1. AsNa2PS4 [P1]: PET-MAD-S 1.6 (machine-learned potential) mean atomic volume 23.5 Å^3/atom
2. silicon ditelluride [Ibam], +1.5% biaxial strain parallel to (001): HSE06+D3(BJ) computed minimum direct band gap 0.720 eV, E_strained − E_unstrained 1.487 meV/atom, mean in-plane normal stress in the tension-positive convention 0.483 GPa
3. Fr2H3Na [I4/mmm]: TASK conduction-band effective mass 0.94 m0
4. C2HfNbTa [Imm2], -2% biaxial strain parallel to (001): MACE-MPA-0 (machine-learned potential) (remark: without LO-TO splitting) highest optical phonon frequency at Γ 654 cm^-1
5. 3R-molybdenum diselenide, +0.75% uniaxial deformation along [11-20]: B1WC computed E_gap 1.56 eV [experiment: MoSe2 (R3m): optical gap 1.54 eV (nanostructure, 1 layer, photoluminescence)]
6. CN3Zr4 [Amm2]: DFT-HSE06 mean atomic volume 12.5 Å^3/atom
7. AgLaMoO8W [I-4]: PET-OMAD-S (machine-learned potential) mean atomic volume 13.9 Å^3/atom
8. Mg3S3Se2Zn2 [R3m], P = 2 GPa: DFT-r2SCAN (remark: without LO-TO splitting) highest optical phonon frequency at Γ 402 cm^-1
9. CaNi2P4 [I4/mmm]: SevenNet-0 (machine-learned potential) lowest ω_opt(Γ) (< 0 if imaginary) 57.35 cm^-1
10. AlBN2 [Pm], -0.75% biaxial strain in the (100) plane: DFT-HSE06 computed minimum direct band gap 4.427 eV
11. yavapaiite-type BaGeO8P2 [C2/m]: MACE-MPA-0 (machine-learned potential) formation energy -2.52 eV/atom
12. CGaW2 [R3m], in the V2GaC lattice: DFT-PBEsol lowest ω_opt(Γ) (< 0 if imaginary) 124.5 cm^-1